First-principles data

GLLB-SC gives InAlO3 (space group Cc) a theoretical minimum direct band gap of 4.941 eV.

PBEsol predicts that ordered Sc0.75Ga0.25N (space group R-3m) has a theoretical minimum direct band gap of 1.501 eV.

Experiment gives HGaO2 (α, orthorhombic, Pnma) an optical gap of 5.27 eV (direct allowed, sol-gel film on quartz annealed at 300 C, UV-VIS absorption). HSE06@PBE predicts that beta-HGaO2 (under biaxial strain of -1% in the (001) plane) has a theoretical minimum direct band gap of 5.288 eV.

rSCAN predicts that LiBiTi2O6 (space group Pmm2) (+2.4% uniaxial deformation along [100], cell otherwise fixed) has a theoretical minimum direct band gap of 3.530 eV.

WC predicts that Li6NAs (space group P-6m2) has a theoretical minimum direct band gap of 1.128 eV.

Measurements on Ta2O5 (Amm2) at ambient pressure find a band gap of 4.0 eV (powder, diffuse reflectance). HSE06@PBE gives Ta2O5 (space group I4/mmm) (at 7.5 GPa) a theoretical minimum direct band gap of 3.610 eV.

PBEsol predicts that K2AuCl3 (space group P-3m1) has a theoretical minimum direct band gap of 1.307 eV.

PBE predicts that InNbO4 (space group P-4m2) has a theoretical minimum direct band gap of 2.374 eV.

HSE06@PBE gives ordered In0.5Ga0.5AlO3 (space group R3) (uniaxial [11-20] strain of +3%) a theoretical minimum direct band gap of 4.615 eV.

GW (G0W0@PBE) predicts that Zn2SnGeO6 (space group R3) has a theoretical minimum direct band gap of 3.070 eV.

HSE06@PBE predicts that ordered K0.5Li0.5TaO3 (space group R3) has a theoretical minimum direct band gap of 4.670 eV.

PBE0 gives BaSb2O6 (space group P-31m) (+2.4% equibiaxial strain in (0001), other strain components zero) a theoretical minimum direct band gap of 4.787 eV.

LDA gives K4InTaCl12 (space group R-3m) a theoretical minimum direct band gap of 1.654 eV.

PBEsol gives ordered Mg0.25Cd0.25Zn0.5S (space group P3m1) (-3% uniaxial deformation along [0001], cell otherwise fixed) a theoretical minimum direct band gap of 1.587 eV.

PBE predicts that ordered Ge0.5Si0.5O2 (space group I-4) (+2.25% equibiaxial strain in (001), other strain components zero) has a theoretical minimum direct band gap of 4.515 eV.

LDA predicts that GeBiSbS4 (space group R3m) has a theoretical minimum direct band gap of 0.359 eV.

Experiment gives CdS (P63mc) a band gap of 2.42 eV (hexagonal). GW (G0W0@PBE) predicts that wurtzite CdS (space group P63mc) has a theoretical minimum direct band gap of 1.888 eV.

HSE06 gives WMoSe3Te (space group P3m1) a theoretical minimum direct band gap of 1.355 eV.

Measurements on GaN (wurtzite, P63mc) find a band gap of 3.39 eV (298 K). WC gives rock-salt GaN (space group Fm-3m) a theoretical minimum direct band gap of 2.561 eV.

PBEsol gives a two-dimensional crystal of W2MoS6 a theoretical minimum direct band gap of 1.847 eV.

r2SCAN gives ordered AgAl0.5Ga0.5Se2 (space group I-4) a theoretical minimum direct band gap of 1.300 eV.

In experiments on unstrained SrTiO3 (Pm-3m), the smallest direct gap is 3.85 eV (spectroscopic ellipsometry at room temperature). LDA predicts that cubic SrTiO3 (space group Pm-3m) (-1.5% biaxial strain in the (001) plane) has a theoretical minimum direct band gap of 2.094 eV.

PBE0@PBE gives LiGaAs2O7 (space group C2) a theoretical minimum direct band gap of 5.207 eV.

HSE03 gives LaPbAlSnO6 (space group F-43m) a theoretical minimum direct band gap of 4.787 eV.